DFT results

Formula	Space group	Case	measured	Functional	Remark	Result
Ga3NAs2	P3m1, trigonal	-	-	DFT-r2SCAN	-	N(E) within ~0.4 eV of EF 0.075 states/eV per atom
Mn5Fe2Ni7	P4/mmm, tetragonal	-	-	DFT-PBEsol	-	N(E) within ~0.4 eV of EF 0.941 states/eV per atom; spin polarization around the Fermi energy -45.85 %; largest single-site spin moment (m_max) 3.442 μ_B
Cu4Cd3SnBi4	P-43m, cubic	-	-	vdW-DF3-opt1	-	N(E) within ~0.4 eV of EF 0.353 states/eV per atom
Cu3AsS3Se	Cm, monoclinic	-	-	vdW-DF2	-	N(E) within ~0.4 eV of EF 0.264 states/eV per atom
MgPt2Ni	P4/mmm, tetragonal	without spin polarization	-	DFT (LDA)	-	N(E) within ~0.4 eV of EF 0.973 states/eV per atom
Ti2Mo2SSe7	P3m1, trigonal	-	-	DFT (LDA)	-	N(E) within ~0.4 eV of EF 0.305 states/eV per atom
C8H6P2O2Te4	P-1, triclinic	at a pressure of 1.5 GPa	-	rVV10	-	N(E) within ~0.4 eV of EF 0.120 states/eV per atom
Sr3Cr2C8	R-3m, rhombohedral	-	-	DFT-PBEsol	doubtful: the average over energy may be far from the value at the Fermi level itself, and can even change the other way	N(E) within ~0.4 eV of EF 0.530 states/eV per atom
TiMo3Se2Te6	P3m1, trigonal	in the unit cell of ZrMo3Se2Te6	-	vdW-DF2	-	N(E) within ~0.4 eV of EF 0.358 states/eV per atom
Hf3FeCo2	P-3m1	+6.75% shear strain between [11-20] and [1-100]	-	DFT-r2SCAN	-	N(E) within ~0.4 eV of EF 0.435 states/eV per atom; spin polarization around the Fermi energy 56.34 %; largest single-site spin moment (m_max) 1.295 μ_B
CeAsSb	P4/nmm, tetragonal	-	-	PBEsol+D3(BJ)	doubtful: the average over energy may be far from the value at the Fermi level itself, and can even change the other way	N(E) within ~0.4 eV of EF 1.753 states/eV per atom
GeSi3C3Sn	P3m1	-3% uniaxial strain along [0001], other dimensions held	-	rMS-RPBEl	-	N(E) within ~0.4 eV of EF 0.109 states/eV per atom; stress along the uniaxial loading direction (positive for tension) -11.04 GPa
LaSc5SiSe3S2	Cm, monoclinic	-	-	optB88-vdW	-	N(E) within ~0.4 eV of EF 0.495 states/eV per atom
Sr2FeWO6	Fm-3m	spins ferromagnetic	Sr2FeWO6 (P21/c): ordered moment = 3.86 μB (for Fe, 10 K, neutron powder diffraction)	WC	-	N(E) within ~0.4 eV of EF 0.229 states/eV per atom; spin polarization around the Fermi energy -49.12 %; largest single-site spin moment (m_max) 3.530 μ_B
NiPd8In5	Amm2, orthorhombic	in the unit cell of NiAg8In5	-	WC	-	N(E) within ~0.4 eV of EF 0.607 states/eV per atom
UCo2Ni2In	P-4m2	-	-	DFT-PBEsol	-	N(E) within ~0.4 eV of EF 1.239 states/eV per atom; energy relative to the Imm2 ordering -3.195 meV atom⁻¹
ScTi3Bi2P2	P3m1, trigonal	ordered P3m1 structure with 24% unlike-atom pairs	-	AM05	doubtful: a label or description may not fit the structure that was computed	N(E) within ~0.4 eV of EF 0.669 states/eV per atom
Nb2RuTi3	P6_3/mmc, hexagonal	-	-	DFT-HSE06	-	N(E) within ~0.4 eV of EF 0.578 states/eV per atom; Voigt–Reuss–Hill shear modulus 78.32 GPa; E_Hill 204.3 GPa; elastic tensor component C11 278.9 GPa; elastic tensor component C12 101.0 GPa; elastic tensor component C13 128.5 GPa
CoTl2	Fddd, orthorhombic	-	-	BEEF-vdW	-	N(E) within ~0.4 eV of EF 0.989 states/eV per atom; spin polarization around the Fermi energy -54.45 %; largest single-site spin moment (m_max) 1.364 μ_B
MgNi2O3	C2/c, monoclinic	-	-	DFT-PBEsol	not the ground state	N(E) within ~0.4 eV of EF 0.447 states/eV per atom; spin polarization around the Fermi energy -18.22 %; largest single-site spin moment (m_max) 1.380 μ_B; energy relative to the Immm ordering 2.038 meV atom⁻¹
SiSbTe3	Cm, monoclinic	ordered Cm structure with 63% unlike-atom pairs	-	OFR2	-	N(E) within ~0.4 eV of EF 0.375 states/eV per atom
La2MnPt3As4	P-4m2, tetragonal	FM	-	WC	-	N(E) within ~0.4 eV of EF 0.463 states/eV per atom; spin polarization around the Fermi energy -27.40 %; largest single-site spin moment (m_max) 3.696 μ_B
ZrSnPt3Se10	P3m1	-	-	vdW-DF3-opt1	-	N(E) within ~0.4 eV of EF 0.198 states/eV per atom
HfTi2N3	C2/m, monoclinic	biaxial ε∥ = -1%, (010) plane	-	DFT-r2SCAN	-	N(E) within ~0.4 eV of EF 0.380 states/eV per atom; strain-induced change in total energy 4.418 meV atom⁻¹; mean in-plane normal stress in the tension-positive convention -6.803 GPa